{"compound": "TiAu3", "space_group": "I4/mmm", "method": "r²SCAN+SOC", "DOS near EF (about ±0.2 eV) [states/eV per atom]": 0.735, "⟨vF⟩ [10⁵ m/s]": 3.554}
{"compound": "NaLiHgSiSe4", "space_group": "I-4", "method": "DFT-r2SCAN", "average ε∞": 5.785, "static refractive index n(0) averaged over directions": 2.405}
{"compound": "ordered In0.25Al0.75P0.5As0.5", "space_group": "Amm2", "system": "+2.4% uniaxial strain along [100]", "method": "DFT-HSE06", "calculated direct band gap [eV]": 2.031}
{"compound": "Mg2Ag6B", "space_group": "Fm-3m", "method": "BEEF-vdW", "wavenumber of the lowest-lying optical phonon at the Brillouin zone centre (negative if imaginary) [cm-1]": 53.36}
{"compound": "LaAsO3", "space_group": "R3m", "method": "DFT-PBEsol", "effective mass of electrons [m_e]": 1.05}
{"compound": "Ga4Al3N7", "space_group": "R3m", "method": "DFT-r2SCAN", "θD^el [K]": 876.9}
{"compound": "CaLaCuGa", "space_group": "F-43m", "method": "HSEsol", "average volume per atom [Å³/atom]": 24.2}
{"compound": "high-pressure hexagonal Li2CO3", "method": "DFT-HSE06", "average volume per atom [Å³/atom]": 8.1, "expt.": "Li2CO3 (C2/c): volume 9.74 Å³/atom (diffraction)"}
{"compound": "Ru7Al2", "space_group": "P-3m1", "system": "on the lattice of Fe7Al2", "method": "DFT (LDA)", "DOS near EF (about ±0.2 eV) [states/eV per atom]": 0.955, "largest on-site spin moment [Bohr magnetons]": 0.001}
{"compound": "SiO2", "space_group": "Pnma", "method": "DFT-PBEsol", "enthalpy of formation [eV per atom]": -2.72, "expt.": "SiO2 (phase not stated): formation enthalpy -910.7 kJ/mol (298 K)"}
{"compound": "ScGa3Al2", "space_group": "P-3m1", "method": "DFT-PBEsol", "calculated VBM–CBM gap [eV]": 0.00}
{"compound": "ordered Zn0.6Mg0.4S0.2Te0.8", "space_group": "R3m", "method": "DFT-r2SCAN", "average volume per atom [Å³/atom]": 28.6}